{"compound": "SrPbF6", "space_group": "R-3", "method": "WC", "computed minimum direct band gap [eV]": 3.865}
{"compound": "trigonal Sr2ZnO3", "space_group": "P-3m1, No. 164", "system": "on the lattice of Ca2ZnO3", "method": "DD-r²SCANH", "computed minimum direct band gap [eV]": 5.853}
{"compound": "tetragonal B2PSb", "space_group": "I-42d, No. 122", "system": "on the lattice of B2PAs", "method": "r²SCAN", "computed minimum direct band gap [eV]": 1.069}
{"compound": "orthorhombic Ag2InF5", "space_group": "Cmcm, No. 63", "system": "+0.5% biaxial strain in the (010) plane", "method": "r²SCAN", "computed minimum direct band gap [eV]": 1.620}
{"compound": "Rb4CsI5", "space_group": "Immm", "method": "r²SCAN", "computed minimum direct band gap [eV]": 4.420}
{"compound": "rhombohedral ordered Mg0.25Hg0.75S", "space_group": "R3m, No. 160", "method": "LDA", "remark": "doubtful: the gap is so narrow that the bands may be crossed or inverted", "computed minimum direct band gap [eV]": 0.081}
{"compound": "tetragonal ordered Sr0.5Ba0.5ZrO3", "space_group": "P4/mmm, No. 123", "method": "LAK", "computed minimum direct band gap [eV]": 4.255}
{"compound": "triclinic C4H12I6O4Ta2", "space_group": "P-1, No. 2", "method": "DD-RSH-CAM", "computed minimum direct band gap [eV]": 3.415}
{"compound": "rhombohedral LiYTi2O6", "space_group": "R3, No. 146", "system": "on the lattice of LiScTi2O6", "method": "DD-RSH-CAM", "computed minimum direct band gap [eV]": 6.019}
{"compound": "monoclinic Cd6S2Se3Te", "space_group": "Cm, No. 8", "system": "+1.6% biaxial strain in the (001) plane", "method": "PBEsol+D3(BJ)-ATM", "computed minimum direct band gap [eV]": 0.291}
{"compound": "monoclinic PbN3Br", "space_group": "P21/m, No. 11", "system": "on the lattice of PbN3Cl", "method": "HSE06", "computed minimum direct band gap [eV]": 3.832, "median photon energy hν for optical transitions [eV]": 6.469}
{"compound": "trigonal Sb4TeSe3Cl4", "space_group": "P3m1, No. 156", "system": "-0.8% biaxial strain in the (0001) plane", "method": "LDA", "computed minimum direct band gap [eV]": 0.683}
{"compound": "trigonal ordered Cd0.125Hg0.375Zn0.5Se", "space_group": "P3m1, No. 156", "system": "on the lattice of CdHg3Zn4S8", "method": "r²SCANh", "computed minimum direct band gap [eV]": 0.963}
{"compound": "triclinic Na2Ba2UO2S4", "space_group": "P-1, No. 2", "system": "+3.6% uniaxial strain along [001], other dimensions held", "method": "PBEsol", "computed minimum direct band gap [eV]": 1.315}
{"compound": "tetragonal CS2", "space_group": "P42/mnm, No. 136", "method": "LDA", "computed minimum direct band gap [eV]": 2.506}
{"compound": "LiHSe", "space_group": "Pmc21", "system": "on the lattice of LiHS", "method": "r²SCAN", "computed minimum direct band gap [eV]": 3.001}
{"compound": "rhombohedral KCd2Zn2As3", "space_group": "R-3m, No. 166", "method": "r²SCAN-L", "computed minimum direct band gap [eV]": 0.151}
{"compound": "trigonal HfSn4S4Se6", "space_group": "P3m1, No. 156", "system": "+1% biaxial strain in the (0001) plane", "method": "r²SCAN+D3(BJ)", "computed minimum direct band gap [eV]": 1.288}
{"compound": "X2-Y2SiO5", "system": "-1% biaxial strain in the (001) plane", "experiment": "unstrained Y2SiO5 (C2/c): optical gap = 6.69 eV (8 K)", "method": "HSE06", "computed minimum direct band gap [eV]": 6.580}
{"compound": "tetragonal ordered CsCaAs0.5Sb0.5", "space_group": "P4mm, No. 99", "system": "on the lattice of Cs2Sr2AsSb", "method": "M06-2X", "computed minimum direct band gap [eV]": 3.526}
{"compound": "orthorhombic C2Cl4N3P", "space_group": "Cmcm, No. 63", "system": "-0.75% biaxial strain in the (010) plane", "method": "HISS", "computed minimum direct band gap [eV]": 5.485}
{"compound": "C13H11Br2N2Sb", "space_group": "Cm", "system": "+1.6% biaxial strain in the (001) plane", "method": "DSH", "computed minimum direct band gap [eV]": 4.503}
{"compound": "orthorhombic ordered Rb0.5K0.5CO", "space_group": "Cmcm, No. 63", "system": "-3% uniaxial strain along [010]", "method": "HSE06", "computed minimum direct band gap [eV]": 3.517, "energy relative to the unstrained structure [meV atom⁻¹]": 4.855, "uniaxial stress (+ tensile, − compressive) [GPa]": -2.841}
{"compound": "monoclinic La3AgO6", "space_group": "P2/m, No. 10", "system": "on the lattice of La3CuO6", "method": "PBEsol0", "computed minimum direct band gap [eV]": 3.428}